Simulation summary

formula & space group & case & theory & remark & result & measured \\
\hline
BiF$_3$ & P6$_3$/mmc, No. 194 & - & r²SCAN+D4 & - & volume per atom 12.1 Å³/atom & BiF3 (Fm-3m): volume 12.10 Å³/atom (295 K, diffraction) \\
GeMoO4 & P21212 & - & r²SCAN+U & - & modulus of rigidity 115 GPa; Young's modulus E 299 GPa & - \\
BaV$_{10}$O$_{15}$ & Cmce, No. 64 & - & r²SCAN+U & - & volume per atom 10.8 Å³/atom & volume 10.47 Å³/atom (diffraction) \\
Ga$_2$AlSe$_2$S$_2$ & Pnnm, No. 58 & - & r²SCAN+rVV10 & - & net spin moment 0.00 Bohr magnetons per atom & - \\
Ti$_2$Os$_3$Si & I4/mmm, No. 139 & - & r²SCAN & - & net spin moment 0.00 Bohr magnetons per atom & - \\
K$_5$CuSb$_2$ (10$\bar{1}$1) & R$\bar{3}$m, No. 166 & - & HSE06, as a correction to r²SCAN+rVV10 & - & HSE06 ionisation potential (IP) for the lowest-energy facet 2.23 eV; depth of the HSE06 conduction band minimum below the vacuum level 0.73 eV & - \\
Ni2MnGa & Fm-3m & - & r²SCAN & - & maximum on-site magnetic moment 3.66 μ_B; J$_s$ 1.16 T; unsigned degree of spin polarisation at E$_F$ 59 %; E(lowest non-FM order) − E(FM) 40 meV per magnetic atom & ordered moment 2.27 μB (for Mn, 230 K, Mn on Mn site), saturation magnetisation 0.603 T (Heusler, 290 K) \\
ZrS$_2$ & C2/m, No. 12 & face: (1 0 0) & r²SCAN+rVV10 & - & area fraction of {100} facets in the Wulff shape 51 % & - \\
Rh2In2Sn & P-3m1 & - & r²SCAN & - & bulk modulus 135 GPa & - \\
TaIr$_4$Ge & Cmmm, No. 65 & - & r²SCAN & - & volume per atom 15.8 Å³/atom & - \\
L21 Co$_2$TaAl & - & - & r²SCAN & - & maximum on-site magnetic moment 1.18 μ_B; J$_s$ 0.45 T; unsigned degree of spin polarisation at E$_F$ 100 %; E(lowest non-FM order) − E(FM) 133 meV per magnetic atom & ordered moment 0.75 μB (for Co), saturation moment per atom 0.375 μB (L2_1) \\
CaLuScO$_4$ & Pnma, No. 62 & - & PBE0 & - & volume per atom 12.4 Å³/atom & - \\
MnFe$_4$Co$_6$Si & Immm, No. 71 & - & r²SCAN & - & modulus of rigidity 123 GPa; Young's modulus E 309 GPa & - \\
Lu$_2$Hf$_3$Si$_4$ & Pnma, No. 62 & - & r²SCAN & - & bulk modulus 125 GPa & - \\
GaClF$_2$ & C2/m, No. 12 & - & r²SCAN+rVV10 & - & bulk modulus 39 GPa & - \\
In3Ga4O9(AsO4) & R-3 & - & r²SCAN+rVV10 & - & volume per atom 11.4 Å³/atom & - \\
MgZn$_2$Be$_3$Te$_6$ & I$\bar{4}$2d, No. 122 & - & HSE06 & - & calculated minimum direct band gap 2.85 eV & - \\
Ag$_3$Al$_5$S$_9$ & P1, No. 1 & - & HSE06 & - & calculated energy gap 2.92 eV & - \\
ZnSiN$_2$ & Pmc2$_1$, No. 26 & - & HSE06 & - & calculated energy gap 4.21 eV & - \\
Zn$_3$As$_2$O$_6$ & Pbam, No. 55 & - & PBEsol & - & E$_{form}$ -1.40 eV/atom & - \\
Sr2GaV2O9 & P21/m & (001) surface, on: anion & r²SCAN+U & - & E$_{ads}$(H) on an anion -3.13 eV & - \\
V7N6 & R-3 & - & r²SCAN & - & bulk modulus 297 GPa & - \\
chalcopyrite CuGaTe$_2$ & - & - & HSEsol & - & net spin moment 0.00 Bohr magnetons per atom & - \\
PtTi$_{14}$As$_7$Te$_{14}$ & R$\bar{3}$, No. 148 & - & r²SCAN & - & modulus of rigidity 32 GPa; Young's modulus E 80 GPa & - \\
Ca2HfTiO6 & Pc & - & r²SCAN & - & volume per atom 12.0 Å³/atom & - \\
GdSI (0 0 1) & Pmmn, No. 59 & - & r²SCAN+rVV10 & - & specific surface energy 0.10 J/m2 & - \\
Cu3Cd2Ga & P4132 & slab: large & r²SCAN & −0.78 eV and −0.12 eV on other faces & H adsorption energy (r2SCAN) -0.47 eV & - \\
SrCuScS$_3$ (1 3 0) & Cmcm, No. 63 & - & r²SCAN & - & specific surface energy 0.53 J/m2 & - \\
TlIn$_{18}$Sb$_5$S$_{36}$ (1 0 1) & Pm, No. 6 & - & r²SCAN & - & specific surface energy 0.14 J/m2 & - \\
BaHf$_2$SnS$_6$ & Pmc2$_1$, No. 26 & - & r²SCAN+rVV10 & - & modulus of rigidity 27 GPa; Young's modulus E 67 GPa & - \\
HfNiAs & R3m, No. 160 & - & r²SCAN & - & volume per atom 15.6 Å³/atom & - \\
ScOs5Al7 & I4mm & - & r²SCAN & - & v$_F$ (rms) 3.42 10⁵ m/s; plasma energy along the a direction 3.52 eV; plasma frequency along the b axis 3.52 eV; ω$_p$,c 2.11 eV & - \\